Calculated properties

Within LDA, monoclinic Cd2Mn3O8 in C2/m, #12 (+3% equibiaxial strain in (010), other strain components zero) is found to have a mean nearest-neighbor separation of 1.934 Å, a minimum first-shell distance around O of 1.840 Å and a largest O–ligand distance in the first coordination shell of 1.962 Å.
Within PET-OMat-S (machine-learned potential), orthorhombic VZr2TaSi4 in Pmm2, #25 is found to have a lowest zone-center optical phonon frequency (negative if imaginary) of -48.95 cm-1.
orthorhombic ordered SnS1.5Se0.5 in Imm2, #44 was studied in r2SCAN, where its calculated band gap equals 1.04 eV.
monoclinic Ni3Bi4 in C2/m, #12 (+1% isotropic strain within the (001) plane) was studied in LDA, where its calculated band gap equals 0.00 eV.
Within rigid-ion Morse (force field), orthorhombic ordered Mg0.5Zn0.5O in Pmn21, #31 ([010] axis strained by -3%, remaining dimensions unchanged) is found to have a strain energy E_s of 6.469 meV per atom and a uniaxial tensile stress (negative in compression) of -5.895 GPa.
rock-salt LiCl in Fm-3m (+2.4% biaxial strain in the (110) plane, other dimensions held) was studied in HSE06@PBE, where its calculated minimum direct energy gap equals 7.513 eV. Experiment gives unstrained LiCl (Fm-3m) a band gap of 9.4 eV.
tetragonal GeSb2S4 in I-4m2, #119 (pressure: 1 GPa) was studied in WC, where its cell volume per atom equals 22.8 Å³ per atom.
Within vdW-DF-cx, rhombohedral ScSbSeTe2 in R3m, #160 (-3% equibiaxial strain in (0001), other strain components zero) (remark: doubtful) is found to have a density of states within about 0.2 eV of the Fermi energy of 0.049 states/eV per atom.